Calculated properties

cubic Si5Sn3 (space group P-43m) was studied in GFN1-xTB (tight binding), where its shear modulus (Hill average) equals 25.67 GPa, its Young's modulus (Hill average) equals 68.90 GPa, its highest zone-centre vibration of the computed cell equals 436.4 cm⁻¹ and its energy of mixing from Si and Sn in the Fd-3m structure equals 144.7 meV/atom.

As measured, PbS (Fm-3m) has an ionisation energy of 5 eV (photoemission threshold). The (0 0 1) facet of galena (lead sulfide) (space group Fm-3m) (thickness t = 18.1 Å) was studied in DFT-PBE, where its ionization energy equals 4.49 eV.

A neutral Si interstitial in Sn2Ge3Si3 (space group Pm) (32-atom cell, from the pure elements) was studied in DFT-PBE, where its formation energy equals 2.20 eV.

Y2ScAlGa4N8 (space group C2/m) was studied in PET-MAD-S 1.6 (machine-learned potential), where its formation energy equals -0.95 eV/atom.

monoclinic GeO8Si2Sn (space group C2) was studied in DFT (LDA), where its hole mass (harmonic mean over directions) equals 2.523 m_e.

A sheet of monoclinic MoTe4W (space group C2/m) (1 monolayer) was studied in DFT-PBEsol, where its electron affinity equals 3.66 eV.

Within SevenNet-0 (machine-learned potential), the (0 0 1) facet of α-PbO2-type tin dioxide (thickness t = 13.1 Å) is found to have a surface energy of 1.32 J/m2.

A (110) film of HgNa2O2 (~7 Å thick, outermost Hg replaced by Pb) was studied in LAK, where its ionization energy equals 4.50 eV.

Within optB88-vdW, a sheet of monoclinic S7Se3Sn5 (space group Cm) (1 monolayer) (remark: doubtful) is found to have an ionization energy of 6.62 eV.

A neutral N interstitial in L12 AuCu3 (space group Pm-3m) (32 atoms/cell) was studied in DFT (LDA), where its density of states within about 0.4 eV of the Fermi level equals 0.316 states/eV per atom.

Within vdW-DF2, Ta at the Sn position in tetragonal GeO4Sn (space group P-42_1m) (1/4 substitution) (remark: doubtful: it includes the strain energy of another functional's geometry) is found to have a substitution energy of -5.18 eV.

When AlGaO3 (alloy, R-3c) is measured, the band gap is 6.45 eV (film, XPS energy-loss onset). The (11-20) surface of AlGaO3 (space group R3c) (4.9 Å film) was studied in WC, where its calculated smallest direct gap equals 2.066 eV.

hexagonal B2Co3Gd (space group P6/mmm) was studied in DFT (LDA), where its density of states within about 0.4 eV of the Fermi level equals 0.553 states/eV per atom, its spin polarisation near the Fermi level equals 3.41 % and its largest spin moment on one atom equals 6.884 μB.

Within DFT-PBE, S at the Bi position in hexagonal Bi2CCa3Ti (space group P-6m2) (1/8 substitution) is found to have a density of states within about 0.4 eV of the Fermi level of 0.667 states/eV per atom.

The neutral N vacancy (site 1 of 4) in rhombohedral AlB5N6 (space group R3) (48 atoms/cell) was studied in PW91, where its net spin moment of the cell equals 1 μB and its largest spin moment on one atom equals 0.144 μB.

Within DFT-PBE, the (10-10) facet of rhombohedral AuMg5 (space group R32) (thickness t = 6.2 Å) is found to have a calculated band gap of 0.00 eV.